{"formula": "Al3AsP2", "sg": "P3m1", "case": "neutral Al-on-P antisite defect (site 1 of 2), 24-atom cell, from the pure elements", "xc": "PBEsol", "remark": "doubtful", "defect formation energy [eV]": 3.89}
{"formula": "GeSb2Se4", "sg": "R-3m", "case": "neutral Se vacancy (next to 3 Ge and 3 Se), 28-atom cell", "xc": "SCAN", "density of states within about 0.4 eV of the Fermi level [states/eV per atom]": 0.341}
{"formula": "CoPd(100) surface", "sg": "Pmmn", "case": "5.3 Å film", "xc": "PBEsol", "density of states within about 0.2 eV of the Fermi level [states/eV per atom]": 1.038, "spin polarisation near the Fermi level [%]": -70.10, "largest spin moment on one atom [μB]": 2.044}
{"formula": "MoP", "sg": "P-6m2", "xc": "PBE", "density of states within about 0.2 eV of the Fermi level [states/eV per atom]": 0.379, "mean Fermi velocity [10⁵ m/s]": 6.332}
{"formula": "GeSiO4(010) surface", "sg": "Pmn2_1", "case": "8.7 Å film", "xc": "PBEsol", "ionization potential [eV]": 8.40}
{"formula": "Pb3SSeTe", "sg": "P3m1", "xc": "PET-MAD-S 1.6 (machine-learned potential)", "shear modulus (Hill average) [GPa]": 23.36, "Young's modulus (Hill average) [GPa]": 60.08, "elastic constant C11 [GPa]": 76.74, "elastic constant C12 [GPa]": 26.60, "elastic constant C13 [GPa]": 37.42, "elastic constant C33 [GPa]": 64.84}
{"formula": "WMoTe4", "sg": "P2_1/m", "case": "neutral O interstitial, 24-atom cell, from the pure elements", "xc": "r2SCAN", "remark": "doubtful: it includes the strain energy of another functional's geometry", "defect formation energy [eV]": -0.29}
{"formula": "Pb5S4Se", "sg": "C2/m", "xc": "MACE-MPA-0 (machine-learned potential)", "volume [Å³ per atom]": 27.9}
{"formula": "rutile SnO2(100) surface", "case": "7.2 Å film", "xc": "HSE06@PBE", "calculated smallest direct gap [eV]": 3.297, "experiment": "bulk SnO2 (rutile, P42/mnm): band gap = 3.5 eV"}
{"formula": "BaSrO2(110) surface", "sg": "P4/mmm", "case": "5.4 Å film", "xc": "PET-OMAD-S (machine-learned potential)", "surface energy [J/m²]": 0.37}
{"formula": "MgZn7O8", "sg": "Amm2", "case": "Al atom occupying a Zn lattice site (site 3 of 4), 1 in 14", "xc": "MACE-MPA-0+D3(BJ) (machine-learned potential)", "substitution energy [eV]": -3.13}
{"formula": "BPS4", "sg": "I222", "case": "under +2.4% of biaxial strain in the (001) plane", "xc": "LDA", "calculated widest gap near the Fermi level [eV]": 1.603, "calculated gap between filled and empty levels [eV]": 1.603, "experiment": "unstrained BPS4 (alloy, Ibam): band gap = 3.3 eV (UV-vis-NIR spectroscopy)"}
{"formula": "Ag3Au3In2", "sg": "Pmm2", "xc": "optB88-vdW", "calculated band gap [eV]": 0.00}
{"formula": "B2 FeRh(110) surface", "sg": "Pm-3m", "case": "4.3 Å film", "xc": "PBE", "mean distance to the nearest neighbour [Å]": 2.522, "distance between the film's outermost nuclei [Å]": 2.138, "shortest distance between two atoms [Å]": 2.522}
{"formula": "Bi2In2As3Br3", "case": "2D sheet", "xc": "LDA", "remark": "doubtful", "ionization potential [eV]": 5.78}
{"formula": "Cd4HgS5", "sg": "R3m", "case": "(11-20) surface, 8.3 Å film", "xc": "PBEsol", "electron affinity [eV]": 4.47}
{"formula": "VO2", "case": "slab cut parallel to the (100) plane, about 11 Å thick", "xc": "PBE", "net moment [μB per atom]": 0.34}
{"formula": "rutile MoO2", "xc": "SevenNet-l3i5 (machine-learned potential)", "volume [Å³ per atom]": 12.2, "experiment": "volume = 11.02 Å³/atom (diffraction)"}
{"formula": "BiInSb2Te6", "sg": "Cm", "case": "2D sheet, 2 layers", "xc": "LDA", "remark": "doubtful", "ionization potential [eV]": 4.84}
{"formula": "BiVC2", "sg": "P3m1", "case": "sheet, 1 layer", "xc": "PBE+D3(BJ)", "energy of formation [eV per atom]": 0.89}
{"formula": "HfSSe", "sg": "P6_3mc", "xc": "PBE+D3(BJ)", "remark": "doubtful", "density of states within about 0.2 eV of the Fermi level [states/eV per atom]": 0.112}
{"formula": "Co3Pd", "sg": "Pm-3m", "xc": "PBE", "remark": "doubtful: it includes the strain energy of another functional's geometry", "energy of mixing from Pd and Co in the Fm-3m structure [meV/atom]": 66.49}
{"formula": "YCd4SbSO3", "sg": "P4mm", "xc": "MACE-MPA-0 (machine-learned potential)", "highest zone-centre vibration of the computed cell [cm⁻¹]": 498.8}
{"formula": "Bi2O2Se", "sg": "I4/mmm", "case": "neutral Se vacancy, 25-atom cell", "xc": "PBE0", "calculated gap between filled and empty levels [eV]": 0.137}